crystal; space group; system; functional; result; experiment
B2 AlRh; Pm-3m, cubic; -; WC; "D(E) averaged from about 0.2 eV below to about 0.2 eV above EF 0.257 states/eV per atom; avg. Fermi velocity vF 5.819 10⁵ m/s"; -
ZnMn5O8; F-43m, cubic; -; r2SCAN; maximum site-projected spin moment 4.410 μB; -
CdI2-type HfS2; -; -3% biaxial strain in (0001), no Poisson relaxation; LDA (VWN); computed energy band gap 0.4 eV; unstrained HfS2 (P-3m1): band gap = 1.7 eV
RuTiCa2O6; I4/m, tetragonal; -; PBE; "N(EF) 0.260 states/eV per atom; near-EF spin polarization -99.99 %; maximum site-projected spin moment 1.377 μB"; -
Sr2RuNbO6; I4/m; -4.5% biaxial strain in the (001) plane; TPSS; computed energy band gap 0.0 eV; -
In3Pd4Au; P-6m2, hexagonal; pressurized to 5 GPa; SevenNet-l3i5 (machine-learned potential); average volume per atom 18 Å3/atom; -
Sb2Se3; Pnma, orthorhombic; ε_[010] = -0.75%, uniaxial; HSE06@PBE; computed smallest direct gap 1.242 eV; unstrained Sb2Se3 (orthorhombic, Pnma): smallest direct gap = 1.17 eV (298 K)
SnSiO4; Pmn21; +2.4% biaxial strain in the (001) plane, other dimensions held; PET-MAD-S 1.6 (machine-learned potential); "strain energy 19.95 meV atom⁻¹; mean in-plane normal stress in the tension-positive convention 12.76 GPa"; -
IrRu2Nb; Fm-3m, cubic; -; rSCAN; "D(E) averaged from about 0.2 eV below to about 0.2 eV above EF 1.898 states/eV per atom; avg. Fermi velocity vF 2.456 10⁵ m/s"; -
NiBrI; R3m, rhombohedral; -; PBE; maximum site-projected spin moment 1.266 μB; -
NbTaK6Se16; C2, monoclinic; +2% biaxial strain in (001), no Poisson relaxation; HSE06@PBE; computed energy band gap 1.6 eV; -
Ga2AlP3; C222; -3% biaxial strain in the (010) plane; PBE; "hole effective mass mh* harmonically averaged over directions 0.291 m0; strain energy 16.90 meV atom⁻¹; mean in-plane normal stress in the tension-positive convention -4.369 GPa"; -